According to HSE06, proustite (silver orthothioarsenite) (window: 150 450) has a Raman shift of the strongest line from 150 to 450 cm⁻¹ calculated with HSE06 of 375 cm⁻¹, a HSE06-calculated scattering efficiency S of the strongest Raman band in the 150–450 cm⁻¹ region of 1617.1 10⁻⁹ per cm and steradian, a HSE06 Raman efficiency summed over all non-longitudinal modes between 150 and 450 cm⁻¹ of 3313.1 10⁻⁹ per cm and steradian, a fraction of the full spectrum's integrated Raman intensity due to the strongest line from 150 to 450 cm⁻¹, calculated with HSE06 of 44 % and a frequency of the highest optical mode at Γ calculated with the HSE06 hybrid functional, neglecting LO–TO splitting of 382 cm⁻¹. In the lab, Ag3AsS3 (R3c) shows a highest zone-centre phonon of 364 cm⁻¹ (powder, 77 K, infrared absorption).